Simulation summary

Task: estimate the DFT-PBEsol result for MgZnH2F2 (space group Cmmm, no. 65).
Answer: volume 10.4 Å³/atom

Task: estimate the DFT-PBE result for In2GaAlO6 (space group P-6m2, no. 187).
Answer: volume 11.7 Å³/atom

Q: What does r²SCAN+D3(BJ) give for Na2Bi2SO3 (space group Imm2, no. 44)?
A: The volume is 19.7 Å³/atom.

Task: estimate the PET-OMat-S (machine-learned potential) result for CuCd (space group Fd-3m, no. 227).
Answer: volume 16.5 Å³/atom

Task: estimate the DFT-PBEsol result for HgZn3S2Se2 (space group Amm2, no. 38) (-1% biaxial strain in the (010) plane).
Answer: volume 21.9 Å³/atom

Task: estimate the DFT-r2SCAN result for Ta5VN6 (space group P-62m).
Answer: volume 11.1 Å³/atom

Task: estimate the DFT-PBEsol result for strontium nitride chloride (Sr2NCl) (space group R-3m, no. 166) (+1% biaxial strain in the (0001) plane).
Answer: volume 22.8 Å³/atom
Experiment gives unstrained Sr2NCl (R-3m) a volume of 22.81 Å³/atom (diffraction).

Q: What does CHGNet 0.3.0 (machine-learned potential) give for Pb3Si5C4Ge4 (space group P3m1, no. 156) (at 5 GPa)?
A: The volume is 17.2 Å³/atom.

Task: estimate the DFT-r2SCAN result for zinc-blende tin monocarbide.
Answer: volume 16.1 Å³/atom

Task: estimate the DFT-PBEsol result for Fe3Co3PtNi5 (space group Pm, no. 6) (-2.4% uniaxial strain along [001]).
Answer: volume 10.9 Å³/atom

Task: estimate the PBE+D3(BJ) result for InGaSe2 (space group P-6m2, no. 187).
Answer: volume 26.7 Å³/atom

Q: What does DFT-r2SCAN give for LiBaPrTeO6 (space group F-43m, no. 216)?
A: The volume is 12.6 Å³/atom.

Task: estimate the DFT-r2SCAN result for wurtzite zinc(II) sulfide.
Answer: volume 19.6 Å³/atom
Measurements on it find a volume of 19.81 Å³/atom (diffraction).

Q: What does DFT-PBEsol give for V2O2Se (space group I4/mmm, no. 139)?
A: The volume is 12.2 Å³/atom.

Task: estimate the DFT-r2SCAN result for magnesium telluride (MgTe) (space group Fm-3m, no. 225) (+1.5% biaxial strain in the (001) plane).
Answer: volume 26.9 Å³/atom
As measured, unstrained MgTe (P63mc) has a volume of 32.42 Å³/atom (diffraction).

Task: estimate the DFT-r2SCAN result for vacancy-ordered double perovskite rubidium hexaiodoplatinate(IV).
Answer: volume 40.9 Å³/atom
Experiment gives it a volume of 39.20 Å³/atom (diffraction).

Q: What does DFT (LDA) give for Mg4CdZnO6 (space group P2/m, no. 10)?
A: The volume is 9.7 Å³/atom.

Task: estimate the GFN1-xTB (tight binding) result for wurtzite indium mononitride (space group P63mc, no. 186) (+1.5% biaxial strain in the (0001) plane).
Answer: volume 17.7 Å³/atom
In the lab, unstrained InN (P63mc) shows a volume of 15.39 Å³/atom (diffraction).

Task: estimate the MACE-MPA-0 (machine-learned potential) result for Lu4AlNbO10 (space group Cc).
Answer: volume 14.2 Å³/atom

Task: estimate the DFT (LDA) result for Ag2PdP2O7 (space group C2/c, no. 15) (-2% biaxial strain in the (010) plane) (remark: doubtful: it relaxed to a cell whose proportions differ from the given one's by over 8%).
Answer: volume 12.5 Å³/atom
Experimentally, unstrained Ag2PdP2O7 (C2/c) has a volume of 13.71 Å³/atom (293 K, diffraction).

Q: What does DFT-PBEsol give for PtPb2 (space group P31m)?
A: The volume is 25.0 Å³/atom.

Q: What does DFT-PBEsol give for V5B2Si T2 phase (-2% uniaxial strain along [001])?
A: The volume is 10.8 Å³/atom.
As measured, unstrained V5B2Si (I4/mcm) has a volume of 11.38 Å³/atom (diffraction).

Q: What does DFT-PBEsol give for In5Al2N7 (space group C2, no. 5) (+1.6% biaxial strain in the (001) plane)?
A: The volume is 14.1 Å³/atom.

Task: estimate the DFT-PBEsol result for CsCl-type PdMn (remark: not the ground state).
Answer: volume 14.5 Å³/atom
Measurements on it find a volume of 15.63 Å³/atom (diffraction).